Computed values

According to PBE, LiZrNiAl (space group F-43m) has a formation energy of -0.5 eV per atom.

At the r2SCAN level, ScCo4Cu (space group #216) shows a formation energy of -0.1 eV per atom.

According to r2SCAN+rVV10, Rb2BaCaBr6 (space group #14) has a formation energy of -2.2 eV per atom.

According to r2SCAN, LiHgInPb (space group P2/m) has a formation energy of -0.1 eV per atom.

According to r2SCAN+rVV10, RbSbTe2 (space group R-3m) has a formation energy of -0.6 eV per atom.

At the r2SCAN+U level, RbFePdF6 (space group #129) shows a formation energy of -2.3 eV per atom.

At the r2SCAN level, TlV2S4 (space group #44) shows a formation energy of -1.0 eV per atom.

According to r2SCAN+rVV10, Li2UF8 (space group I4/m) has a formation energy of -3.4 eV per atom.

At the r2SCAN+rVV10 level, La3ZrSb5 (space group P63/mcm) shows a formation energy of -1.2 eV per atom.

At the r2SCAN level, PdV4S8 (space group #119) shows a formation energy of -1.0 eV per atom.

At the r2SCAN level, CaIr4Ga4 (space group #44) shows a formation energy of -0.4 eV per atom.

Experiment gives HfRu (Pm-3m) a formation enthalpy of -184 kJ/mol (by calorimetry). According to PBE, B2 HfRu has a formation energy of -0.8 eV per atom.

At the r2SCAN+rVV10 level, K35F39 (space group #2) shows a formation energy of -2.8 eV per atom.

According to PBE, Lu3Y2P4 (space group R-3m) has a formation energy of -1.4 eV per atom.

According to r2SCAN, Cu3S2 (space group #2) has a formation energy of -0.2 eV per atom.

In the lab, Ca3Ti2O7 (Cmc21) shows a formation enthalpy of -3950.5 kJ/mol (298 K). According to r2SCAN, Ca3Ti2O7 (space group #139) has a formation energy of -3.4 eV per atom.

At the r2SCAN+rVV10 level, BaHfTe3 (space group Pnma) shows a formation energy of -1.4 eV per atom.

At the r2SCAN0 level, Fr2KYCl6 (space group #164) shows a formation energy of -2.5 eV per atom.

At the r2SCAN+U level, Ni3HF5 (space group #31) shows a formation energy of -1.8 eV per atom.

According to HSE06, NaAuF4 (space group #140) has a formation energy of -1.8 eV per atom.

At the r2SCAN level, Ti2Mo2C3P (space group #194) shows a formation energy of -0.7 eV per atom.

When KMnCl3 (phase not stated) is measured, the formation enthalpy is -223.4 kcal/mol, or -1.938 eV/atom (298 K, solution calorimetry). At the r2SCAN+U+rVV10 level, KMnCl3 (space group #74) shows a formation energy of -1.9 eV per atom.

According to PBE, EuMgZn (space group #62) has a formation energy of -0.2 eV per atom.

At the r2SCAN level, Cs2PtIrO4 (space group #12) shows a formation energy of -1.1 eV per atom.

At the r2SCAN+rVV10 level, K2MgHfSe4 (space group #13) shows a formation energy of -1.6 eV per atom.

According to PBE, Mo5B3 (space group #140) has a formation energy of -0.4 eV per atom.

According to r2SCAN, GdOs4GeSi (space group #65) has a formation energy of -0.4 eV per atom.

According to PBE, Rh2Te (space group #62) has a formation energy of -0.1 eV per atom.

According to r2SCAN+rVV10, TiSnF8 (space group #5) has a formation energy of -3.1 eV per atom.

According to r2SCAN, Ra2LuNbO6 (space group #186) has a formation energy of -3.2 eV per atom.

According to r2SCAN+U, RbTiF5 (space group #176) has a formation energy of -3.5 eV per atom.

According to LDA, Nb2FeCo3 (space group #166) has a formation energy of -0.2 eV per atom.